DFT results

Within r2SCAN, AgBi2O4 (#130) is found to have a maximum atomic magnetic moment μ_max of 0.39 Bohr magnetons, a magnetisation μ_0M of 0.00 T and an energy by which FM order is favored over the best competing order of -25 meV per magnetic atom. Within r2SCAN, ZnAlCrO4 (#91) is found to have a maximum atomic magnetic moment μ_max of 2.41 Bohr magnetons, a magnetisation μ_0M of 0.00 T and an energy by which FM order is favored over the best competing order of -24 meV per magnetic atom. Within r2SCAN, cobalt monophosphide (#62) is found to have a maximum atomic magnetic moment μ_max of 0.31 Bohr magnetons, a magnetisation μ_0M of 0.15 T, an absolute spin polarisation at the Fermi level of 53 % and an energy by which FM order is favored over the best competing order of 7 meV per magnetic atom. Within r2SCAN, NiPt2 (#166) is found to have a maximum atomic magnetic moment μ_max of 1.17 Bohr magnetons, a magnetisation μ_0M of 0.00 T, an absolute spin polarisation at the Fermi level of 0.00 % and an energy by which FM order is favored over the best competing order of -17 meV per magnetic atom. Within r²SCAN+rVV10, HfMoCo2Si2 (#11) (remark: the magnetic order is undecided) is found to have a maximum atomic magnetic moment μ_max of 0.35 Bohr magnetons, a magnetisation μ_0M of 0.00 T, an absolute spin polarisation at the Fermi level of 0.00 % and an energy by which FM order is favored over the best competing order of -1 meV per magnetic atom. Sr7ZnMn16F48 (#143) was studied in HSE06 (remark: the magnetic order is undecided), where its maximum atomic magnetic moment μ_max equals 4.39 Bohr magnetons, its magnetisation μ_0M equals 0.75 T and its energy by which FM order is favored over the best competing order equals -3 meV per magnetic atom. Ti4SiSb2 (#140) was studied in r2SCAN (remark: the magnetic order is undecided), where its maximum atomic magnetic moment μ_max equals 0.30 Bohr magnetons, its magnetisation μ_0M equals 0.00 T, its absolute spin polarisation at the Fermi level equals 0.00 % and its energy by which FM order is favored over the best competing order equals -3 meV per magnetic atom. Within r2SCAN, TlCoRhO4 (#59) (remark: the magnetic order is undecided) is found to have a maximum atomic magnetic moment μ_max of 0.35 Bohr magnetons, a magnetisation μ_0M of 0.00 T, an absolute spin polarisation at the Fermi level of 0.00 % and an energy by which FM order is favored over the best competing order of -2 meV per magnetic atom. Within r2SCAN, ordered Zr2Se0.5S0.5 (#99) (remark: the magnetic order is undecided) is found to have a maximum atomic magnetic moment μ_max of 0.28 Bohr magnetons, a magnetisation μ_0M of 0.00 T, an absolute spin polarisation at the Fermi level of 0.00 % and an energy by which FM order is favored over the best competing order of -1 meV per magnetic atom. FeNi9Ga2 (P-3m1) was studied in r2SCAN, where its maximum atomic magnetic moment μ_max equals 3.21 Bohr magnetons, its magnetisation μ_0M equals 0.65 T, its absolute spin polarisation at the Fermi level equals 48 % and its energy by which FM order is favored over the best competing order equals 22 meV per magnetic atom. IrVO4 (#65) was studied in r2SCAN (remark: the magnetic order is undecided), where its maximum atomic magnetic moment μ_max equals 0.80 Bohr magnetons, its magnetisation μ_0M equals 0.13 T, its absolute spin polarisation at the Fermi level equals 32 % and its energy by which FM order is favored over the best competing order equals 1 meV per magnetic atom. Within r2SCAN, Mn3Rh4PdAgIn3 (#4) is found to have a maximum atomic magnetic moment μ_max of 4.09 Bohr magnetons, a magnetisation μ_0M of 0.84 T, an absolute spin polarisation at the Fermi level of 12 % and an energy by which FM order is favored over the best competing order of 13 meV per magnetic atom. nickel metavanadate (#10) was studied in r²SCAN+U (remark: the magnetic order is undecided), where its maximum atomic magnetic moment μ_max equals 1.68 Bohr magnetons, its magnetisation μ_0M equals 0.21 T and its energy by which FM order is favored over the best competing order equals 0.0 meV per magnetic atom. Within r2SCAN, CuV(PO4)2 (#11) (remark: the magnetic order is undecided) is found to have a maximum atomic magnetic moment μ_max of 0.82 Bohr magnetons, a magnetisation μ_0M of 0.00 T and an energy by which FM order is favored over the best competing order of -9 meV per magnetic atom. KSr2Cr4P4 (#99) was studied in r²SCAN+rVV10, where its maximum atomic magnetic moment μ_max equals 2.84 Bohr magnetons, its magnetisation μ_0M equals 0.00 T, its absolute spin polarisation at the Fermi level equals 0.00 % and its energy by which FM order is favored over the best competing order equals -139 meV per magnetic atom. Within r2SCAN, MnTi7O16 (#25) (remark: the magnetic order is undecided) is found to have a maximum atomic magnetic moment μ_max of 2.49 Bohr magnetons, a magnetisation μ_0M of 0.13 T and an energy by which FM order is favored over the best competing order of 0.0 meV per magnetic atom. Within r2SCAN, Tm6Ni3Zn2 (Imm2) (remark: 4f moments left out; the magnetic order is undecided) is found to have a maximum atomic magnetic moment μ_max of 0.07 Bohr magnetons, a magnetisation μ_0M of 0.02 T and an absolute spin polarisation at the Fermi level of 5 %. Within r²SCAN+U, nickel orthotellurate (#146) is found to have a maximum atomic magnetic moment μ_max of 1.70 Bohr magnetons, a magnetisation μ_0M of 0.00 T and an energy by which FM order is favored over the best competing order of -11 meV per magnetic atom. In experiments on Ni3TeO6 (R3), the ordered moment is 1.93 μB (for Ni, taken as equal on the three Ni sites, at 1.5 K, by neutron diffraction, on a powder). Tc3FeAl8 (#123) was studied in r2SCAN, where its maximum atomic magnetic moment μ_max equals 2.14 Bohr magnetons, its magnetisation μ_0M equals 0.16 T, its absolute spin polarisation at the Fermi level equals 46 % and its energy by which FM order is favored over the best competing order equals 118 meV per magnetic atom. Cs4AsO3 (#166) was studied in r²SCAN+rVV10 (remark: the magnetic order is undecided), where its maximum atomic magnetic moment μ_max equals 0.01 Bohr magnetons, its magnetisation μ_0M equals 0.02 T and its absolute spin polarisation at the Fermi level equals 64 %. MnFe3GeAs3 (#6) was studied in r2SCAN, where its maximum atomic magnetic moment μ_max equals 3.13 Bohr magnetons, its magnetisation μ_0M equals 0.00 T, its absolute spin polarisation at the Fermi level equals 0.00 % and its energy by which FM order is favored over the best competing order equals -40 meV per magnetic atom. TlCuGaO4 (#11) was studied in r2SCAN (remark: the magnetic order is undecided), where its maximum atomic magnetic moment μ_max equals 0.65 Bohr magnetons, its magnetisation μ_0M equals 0.00 T and its energy by which FM order is favored over the best competing order equals -3 meV per magnetic atom. Ni7Ti9O24 (#146) was studied in r2SCAN (remark: the magnetic order is undecided), where its maximum atomic magnetic moment μ_max equals 1.60 Bohr magnetons, its magnetisation μ_0M equals 0.35 T, its absolute spin polarisation at the Fermi level equals 100 % and its energy by which FM order is favored over the best competing order equals 1 meV per magnetic atom. Ni7PtGa16S32 (#8) was studied in r²SCAN+rVV10, where its maximum atomic magnetic moment μ_max equals 1.41 Bohr magnetons and its magnetisation μ_0M equals 0.00 T. BeMo2O4 (#62) was studied in r²SCAN+U (remark: the magnetic order is undecided), where its maximum atomic magnetic moment μ_max equals 1.79 Bohr magnetons, its magnetisation μ_0M equals 0.00 T and its energy by which FM order is favored over the best competing order equals -106 meV per magnetic atom. Ta2Co3Al (#194) was studied in r2SCAN, where its maximum atomic magnetic moment μ_max equals 1.21 Bohr magnetons, its magnetisation μ_0M equals 0.24 T, its absolute spin polarisation at the Fermi level equals 12 % and its energy by which FM order is favored over the best competing order equals -29 meV per magnetic atom. Within r2SCAN, Heusler Co2FeSn (Fm-3m) is found to have a maximum atomic magnetic moment μ_max of 3.19 Bohr magnetons, a magnetisation μ_0M of 1.32 T, an absolute spin polarisation at the Fermi level of 100 % and an energy by which FM order is favored over the best competing order of 153 meV per magnetic atom. In the lab, Co2FeSn (Fm-3m) shows a saturation moment per atom of 1.295 μB (film, 5 K, magnetometry). Within r²SCAN+U+rVV10, Fe2O(NO3)4 (#15) is found to have a maximum atomic magnetic moment μ_max of 3.71 Bohr magnetons, a magnetisation μ_0M of 0.00 T and an energy by which FM order is favored over the best competing order of -155 meV per magnetic atom. Ba2VI6 (P21/c) was studied in r²SCAN+U+rVV10 (remark: the magnetic order is undecided), where its maximum atomic magnetic moment μ_max equals 2.68 Bohr magnetons, its magnetisation μ_0M equals 0.10 T and its energy by which FM order is favored over the best competing order equals 0.0 meV per magnetic atom. Mo7Si15BAsO48 (#1) was studied in r²SCAN+U (remark: the magnetic order is undecided), where its maximum atomic magnetic moment μ_max equals 1.05 Bohr magnetons, its magnetisation μ_0M equals 0.03 T and its energy by which FM order is favored over the best competing order equals -4 meV per magnetic atom. Within r2SCAN, CsTi2W8Si20N40 (#6) (remark: the magnetic order is undecided) is found to have a maximum atomic magnetic moment μ_max of 0.09 Bohr magnetons, a magnetisation μ_0M of 0.01 T and an absolute spin polarisation at the Fermi level of 0.00 %. Within r2SCAN, Mn4AlBi2Sb2 (#84) is found to have a maximum atomic magnetic moment μ_max of 3.94 Bohr magnetons, a magnetisation μ_0M of 0.86 T, an absolute spin polarisation at the Fermi level of 28 % and an energy by which FM order is favored over the best competing order of 28 meV per magnetic atom.